Computed values

Within r2SCAN meta-GGA, tetragonal ordered Hf0.5Zr0.5N (space group P4/mmm, no. 123) is found to have a bulk modulus of 276 GPa.
orthorhombic CaCl2 (space group Pnnm) was studied in DFT-LDA, where its bulk modulus equals 35 GPa.
cubic cesium tin iodide was studied in PET-OMat-S (machine-learned potential), where its bulk modulus equals 17 GPa.
Within rev-vdW-DF2, TiPtS2Se2 (space group P2/m) (on the lattice of SnPtS2Se2) is found to have a bulk modulus of 22 GPa.
Within PET-OMAD-S (machine-learned potential), tetragonal Tl3CdNa4 (space group P-4m2, no. 115) is found to have a bulk modulus of 23 GPa.
Within MACE-MPA-0 (machine-learned potential), orthorhombic Sn2SiGeO8 (space group Immm, no. 71) is found to have a bulk modulus of 204 GPa.
Within PET-OMAD-S (machine-learned potential), tetragonal SnCs2GeI6 (space group P4/m, no. 83) is found to have a bulk modulus of 18 GPa.
trigonal Zn5MgSTe5 (space group P3m1, no. 156) was studied in DFT (PBEsol), where its bulk modulus equals 49 GPa.
tetragonal HfCr2CN2 (space group I4/mmm, no. 139) was studied in SevenNet-l3i5 (machine-learned potential) (remark: not the ground state), where its bulk modulus equals 274 GPa.
TaHfN (space group P4/nmm) was studied in DFT (PBE), where its bulk modulus equals 207 GPa.
Within DFT-LDA, 2H-WTe2 (space group P63/mmc) is found to have a bulk modulus of 54 GPa.
monoclinic ordered Sc0.8In0.2N (space group C2/m, no. 12) was studied in PET-OMat-S+D3(BJ) (machine-learned potential), where its bulk modulus equals 199 GPa.
Within DFT (PBEsol), copper (remark: doubtful) is found to have a bulk modulus of 180 GPa. When it is measured, the bulk modulus is 140 GPa (fcc).
Within MACE-MPA-0 (machine-learned potential), CrH2 (space group Fm-3m) (remark: not the ground state) is found to have a bulk modulus of 104 GPa.
monoclinic Al3CuNi2 (space group Pm, no. 6) was studied in EAM (force field) (remark: doubtful: it relaxed to a cell whose proportions differ from the given one's by over 8%), where its bulk modulus equals 81 GPa.
Within PET-MAD-S 1.6 (machine-learned potential), trigonal AlGa5N4P2 (space group P3m1, no. 156) is found to have a bulk modulus of 139 GPa.
Within PET-OMat-S (machine-learned potential), tetragonal ordered Sn0.1Si0.9 (space group I-4, no. 82) is found to have a bulk modulus of 80 GPa.
hexagonal ordered Na0.5Li0.5S (space group P6_3/mmc, no. 194) was studied in PET-OMAD-S (machine-learned potential), where its bulk modulus equals 32 GPa.
tetragonal In2NP (space group P-4m2, no. 115) was studied in DFT (PBEsol), where its bulk modulus equals 91 GPa.
Within DFT (PBEsol), orthorhombic titanium orthosilicate (space group Cmmm, no. 65) is found to have a bulk modulus of 257 GPa.
Within EAM (force field), FeCo2Ni (space group P2/m) is found to have a bulk modulus of 164 GPa.
trigonal WNb3Ti2N6 (space group P3m1, no. 156) was studied in SevenNet-l3i5 (machine-learned potential), where its bulk modulus equals 239 GPa.
Within PBE+D3(BJ), hexagonal antimony (space group P6_3/mmc, no. 194) is found to have a bulk modulus of 57 GPa. In experiments on Sb (rhombohedral, R-3m), the bulk modulus is 38.2 GPa.
Within PET-OMat-S (machine-learned potential), rhombohedral LiAgCl2 (space group R-3m, no. 166) is found to have a bulk modulus of 34 GPa.
Al4NP2As (space group R3m) was studied in GFN1-xTB (tight binding), where its bulk modulus equals 71 GPa.
Within PET-OMat-S (machine-learned potential), MnRu3 (space group P4/mmm) is found to have a bulk modulus of 121 GPa.
Within DFT (PBEsol), cubic Ag3NaI4 (space group P-43m, no. 215) is found to have a bulk modulus of 26 GPa.
Within r2SCAN meta-GGA, rhombohedral ZnMgGe2O6 (space group R3, no. 146) (on the lattice of MgZnSn2O6) is found to have a bulk modulus of 28 GPa.
cubic perovskite magnesium titanate was studied in SevenNet-l3i5+D3(BJ) (machine-learned potential), where its bulk modulus equals 189 GPa. In experiments on MgTiO3 (R-3), the bulk modulus is 161 GPa (single crystal, high-pressure single-crystal X-ray diffraction).
Within PBEsol+D4, tetragonal AgNa2KO2 (space group I4mm, no. 107) is found to have a bulk modulus of 42 GPa.
rhombohedral Pd3PtSi4 (space group R3, no. 146) was studied in MACE-MPA-0 (machine-learned potential), where its bulk modulus equals 122 GPa.
zinc-blende gallium bismuthide was studied in DFT-LDA, where its bulk modulus equals 46 GPa.